Computed values

When BaMgAg (space group P4/nmm) is calculated with PBEsol, the density of states within about 0.4 eV of the Fermi level is 0.780 states/eV per atom.
When hexagonal Ba3Ga5 intermetallic (space group P6_3/mmc) is calculated with r2SCAN, the lattice constant a is 5.988 Å and the lattice constant c is 14.18 Å.
We ran HSE06 on the (100) surface plane of tetragonal USbSe (space group P4/nmm) (film thickness 6.1 Å) and found that its calculated band gap is 0.0 eV.
When IrRhCoCu (space group P3m1) is calculated with r2SCAN, the bulk modulus is 243 GPa.
We ran PBEsol on trigonal Tl6AsPO8 (space group P3) and found that its mean electron effective mass is 0.42 electron masses.
We ran HSE12s on chalcopyrite CuInSe2 (space group I-42d) and found that its calculated widest gap near the Fermi level is 1.097 eV and its calculated gap between filled and empty levels is 1.097 eV. Experiment gives CuInSe2 (I-42d) a band gap of 1.05 eV (optical absorption).
When Pb on the Ge site in L12 Ni3Ge (substitution level 1/8) is calculated with r2SCAN, the substitution energy is 2.0 eV.
We ran PBEsol on a neutral N interstitial in Sr2TiTaO6 (space group Fm-3m) (30-atom cell, from the pure elements) and found that its formation energy is 7.1 eV.
When Na on the K site in rhombohedral KBrF6 (space group R-3m) (substitution level 1/8) is calculated with HSE06, the lattice constant a is 7.705 Å, the lattice constant c is 7.437 Å, the mean distance from the doped site to its 12 nearest neighbours is 2.893 Å and the change in volume per atom is -1.275 %.
When rhombohedral Mg4NiAu2 intermetallic (space group R-3m) is calculated with HSE06, the density of states within about 0.4 eV of the Fermi level is 0.297 states/eV per atom.
When hexagonal hafnium vanadium antimonide (Hf6VSb2) (space group P-62m) is calculated with PBEsol, the elastic constant C33 is 160.0 GPa, the elastic constant C44 is 83.45 GPa, the highest zone-centre vibration of the computed cell is 291.5 cm⁻¹, the Poisson's ratio (Hill average) is 0.335, the longitudinal speed of sound in a polycrystal is 3.857 km/s and the transverse speed of sound in a polycrystal is 1.922 km/s.
We ran r2SCAN on Bi on the Sn site in monoclinic Li2SnGeS4 (space group Cm) (substitution level 1/4) and found that its lattice constant a is 8.213 Å, its lattice constant b is 9.142 Å, its lattice constant c is 6.072 Å, its mean distance from the doped site to its 4 nearest neighbours is 2.893 Å and its change in volume per atom is -0.189 %.
When rhombohedral yttrium rhodium hydride (YRhH6) (space group R-3m) is calculated with HSE06, the calculated widest gap near the Fermi level is 1.828 eV and the calculated gap between filled and empty levels is 1.828 eV.
When orthorhombic lithium tantalum niobium oxide (Li2TaNbO6) (space group Pmm2) is calculated with HLE16, the calculated widest gap near the Fermi level is 1.929 eV and the calculated gap between filled and empty levels is 1.929 eV.
We ran r2SCAN on the (11-20) surface plane of hexagonal Zr4InSiC2 (space group P-6m2) (film thickness 8.3 Å) and found that its mean distance to the nearest neighbour is 2.336 Å, its distance between the film's outermost nuclei is 6.620 Å and its shortest distance between two atoms is 2.149 Å.
When Bi4Se2S (space group R-3m) is calculated with r2SCAN+D3(BJ), the lattice constant a is 4.226 Å and the lattice constant c is 40.65 Å. Experimentally, it has a = 4.225, c = 39.93 Å (laitakarite).